Calculated properties

Task: estimate the rev-vdW-DF2 result for Cs2BaSnBr2Cl4 in I4/mmm (remark: without LO-TO splitting).
Answer: highest phonon wavenumber at q = 0 (without LO–TO splitting) 246 cm-1

Task: estimate the SevenNet-0 (machine-learned potential) result for SnGe2SiO8 in P3 (remark: without LO-TO splitting).
Answer: highest phonon wavenumber at q = 0 (without LO–TO splitting) 1091 cm-1

Q: What does DFT-PBE give for B2 CoFe (remark: without LO-TO splitting)?
A: The highest phonon wavenumber at q = 0 (without LO–TO splitting) is 239 cm-1.

Q: What does Stillinger-Weber (force field) give for Hg7Se2Te5 in R3m (remark: without LO-TO splitting)?
A: The highest phonon wavenumber at q = 0 (without LO–TO splitting) is 203 cm-1.

Task: estimate the DFT-PBEsol result for zinc blende gallium nitride (under biaxial strain of +1.6% in the (001) plane) (remark: without LO-TO splitting).
Answer: highest phonon wavenumber at q = 0 (without LO–TO splitting) 526 cm-1
As measured, unstrained GaN (F-43m) has a highest zone-centre phonon of 552 cm⁻¹.

Task: estimate the MACE-MPA-0 (machine-learned potential) result for C1b MnPtSn (6 GPa) (remark: without LO-TO splitting).
Answer: highest phonon wavenumber at q = 0 (without LO–TO splitting) 172 cm-1

Q: What does MACE-MPA-0+D3(BJ) (machine-learned potential) give for HfZrS3Se in P3m1 (under biaxial strain of +3.6% in the (0001) plane) (remark: without LO-TO splitting)?
A: The highest phonon wavenumber at q = 0 (without LO–TO splitting) is 301 cm-1.

Task: estimate the PET-OMat-S (machine-learned potential) result for InGaNSb in P3m1 (remark: without LO-TO splitting).
Answer: highest phonon wavenumber at q = 0 (without LO–TO splitting) 593 cm-1